Calculated properties

Rh-Co-Al compound Rh$_{2}$CoAl$_{3}$ [Cmmm]
functional: WC
density of states within about 0.2 eV of the Fermi level: 0.362 states/eV per atom

magnesium silver aluminum telluride (MgAgAlTe$_{3}$) [Cm]
functional: LDA
hole mass (harmonic mean over directions): 0.631 m_e

Eu$_{2}$H$_{3}$F [P$\bar{3}$m1]
functional: PBEsol+SOC
calculated band gap: 0.00 eV

PtSn$_{4}$S$_{8}$Se$_{2}$ [P3m1]
functional: r2SCAN+rVV10
density: 5.262 g/cm³
mean distance to the nearest neighbour: 2.557 Å
lattice constant a: 3.672 Å
lattice constant c: 29.30 Å
mean distance from the Pt site to its 6 nearest neighbours: 2.461 Å

Sc2MnAgC [P4/mmm], +2.25% shear strain between [001] and [110]
functional: GGA-PBEsol
reflectance at 589 nm: 38.40 %
refractive index at 589 nm: 2.364
extinction coefficient at 589 nm: 2.009
refractive index at 193 nm: 1.469
extinction coefficient at 193 nm: 1.881

La2Sb [I4/mmm], +1.2% biaxial strain in the (001) plane
functional: GGA-PBEsol
volume: 31.9 Å³ per atom
expt.: unstrained La2Sb (I4/mmm): volume = 32.32 Å³/atom (diffraction)

HfMo$_{3}$S$_{6}$Te$_{2}$ [P3m1]
functional: rev-vdW-DF2
volume: 20.5 Å³ per atom

Cs-Ga compound CsGa$_{6}$ [Pm$\bar{3}$m]
functional: r²SCAN
density of states within about 0.2 eV of the Fermi level: 0.392 states/eV per atom